Computed values

1. Ni4B3 (space group Pnma): BLYP lattice constant a 12.161 Å, lattice constant b 3.024 Å, lattice constant c 6.704 Å [experimental value: a = 11.954, b = 2.982, c = 6.568 Å (diffraction, on the paper's own axes)]
2. austenitic Ni2MnGa: revPBE lattice constant a 5.849 Å [experimental value: a = 5.823 Å (cubic austenite)]
3. ZnCr2O4 (space group Fd-3m): AM05 lattice constant a 8.272 Å [experimental value: a = 8.327 Å (spinel, X-ray diffraction)]
4. δ-CsPbI3: revTPSS lattice constant a 10.669 Å, lattice constant b 4.856 Å, lattice constant c 18.098 Å [experimental value: a = 10.45, b = 4.796, c = 17.76 Å (295 K, diffraction, on the paper's own axes)]
5. HfAu (space group No. 129): AM05 lattice constant a 3.457 Å, lattice constant c 6.273 Å [experimental value: a = 3.46 Å (TiCu type (B11))]
6. orthorhombic CuGeO3 (space group No. 51): PBE0 lattice constant a 9.000 Å, lattice constant b 2.946 Å, lattice constant c 4.930 Å [experimental value: a = 4.81, b = 8.47, c = 2.941 Å (orthorhombic uniform (undistorted) phase, 300 K, Pbmm setting, diffraction, on the paper's own axes)]
7. L12 YPd3 (space group Pm-3m): r²SCAN+rVV10 lattice constant a 4.076 Å [experimental value: a = 4.076 Å (ordered Cu3Au type)]
8. tetragonal AgInS2: rev-vdW-DF2 lattice constant a 5.892 Å, lattice constant c 11.370 Å [experimental value: a = 5.82 Å (chalcopyrite, 300 K)]
9. zinc-blende BP (space group F-43m): DFT-PBEsol lattice constant a 4.520 Å [experimental value: a = 4.54 Å (300 K)]
10. rhombohedral Sb2Te3 (space group No. 166): vdW-DF3-opt2 lattice constant a 4.315 Å, lattice constant c 30.261 Å [experimental value: a = 4.26, c = 30.44 Å]
11. monoclinic Cu2GeS3 (space group No. 9): r²SCAN+D4 lattice constant a 6.394 Å, lattice constant b 11.167 Å, lattice constant c 6.413 Å, cell angle β 109.02 degrees [experimental value: a = 5.3 Å (on the paper's own axes)]
12. Li2In2SiSe6 (space group No. 9): hybrid DFT (HSE06) lattice constant a 12.766 Å, lattice constant b 7.483 Å, cell angle β 109.66 degrees [experimental value: a = 12.621, b = 7.379, c = 12.58 Å (single crystal, 296 K, single-crystal diffraction, on the paper's own axes)]
13. Ba3ZnSb2O9 (space group No. 194): HSE06+D3 lattice constant a 5.797 Å, lattice constant c 14.346 Å [experimental value: a = 5.854, c = 14.45 Å (diffraction)]
14. EuCd2P2 (space group No. 164): RPBE lattice constant a 4.410 Å, lattice constant c 7.222 Å [experimental value: a = 4.324, c = 7.179 Å (powder X-ray diffraction)]
15. full-Heusler Ru2VGe: r²SCAN+D3 lattice constant a 5.956 Å
16. AlTi4N3 (space group P63/mmc): vdW-DF3-opt2 lattice constant a 2.975 Å, lattice constant c 23.335 Å [experimental value: a = 2.99, c = 23.37 Å]
17. Laves phase CsBi2: revPBE lattice constant a 9.973 Å [experimental value: a = 9.76 Å (C15 Cu2Mg type)]
18. PbVO3Cl (space group No. 62): vdW-DF3-opt2 lattice constant a 10.068 Å, lattice constant b 5.270 Å, lattice constant c 7.141 Å [experimental value: a = 10.058, b = 5.289, c = 7.187 Å (single crystal, 298 K, single-crystal X-ray diffraction, on the paper's own axes)]
19. CsCl-type TmAu: AM05 lattice constant a 3.497 Å [experimental value: a = 3.52 Å (diffraction)]
20. Ruddlesden–Popper Sr3Ti2O7 (space group I4/mmm): revTPSS lattice constant a 3.911 Å, lattice constant c 20.369 Å [experimental value: a = 3.903 Å]
21. gamma-InSe: DFT (r2SCAN) lattice constant a 4.040 Å, lattice constant c 26.099 Å [experimental value: a = 4, c = 24.946 Å (γ-3R, single crystal)]
22. half-Heusler MnPtSn (space group F-43m): MS2 lattice constant a 6.181 Å [experimental value: a = 6.25 Å (cubic half-Heusler, 300 K, powder XRD)]
23. GdCd4O(BO3)3 (space group No. 8): r²SCAN0 lattice constant a 7.894 Å, lattice constant b 15.638 Å, lattice constant c 3.513 Å, cell angle β 100.16 degrees
24. orthorhombic NaBF4: revPBE+D3 lattice constant a 6.926 Å, lattice constant b 6.352 Å, lattice constant c 6.938 Å [experimental value: a = 6.837, b = 6.262, c = 6.792 Å (diffraction, on the paper's own axes)]